Na3Sb (P63/mmc): theory against experiment

Density
- calculated, HSE06+D3: 2.98 g/cm³
- lab: 2.67 g/cm³ (Na3As type)
- lab: 2.69 g/cm³ (X-ray density)
- lab: 2.68 g/cm³ (hexagonal, calculated from X-ray cell)

Band gap
- calculated, HSE06+D3: 1.29 eV
- lab: 1.1 eV (hexagonal, n-type photocathode)

Volume
- calculated, HSE06+D3: 26.56 Å³/atom
- lab: 29.48 Å³/atom (diffraction)

Formation energy
- calculated, HSE06+D3: -0.539 eV/atom
- lab: -200 kJ/mol, or -0.53 eV/atom (formation enthalpy, 298 K, thermochemical tables)
- lab: -219.5 kJ/mol, or -0.5687 eV/atom (formation enthalpy, 298 K)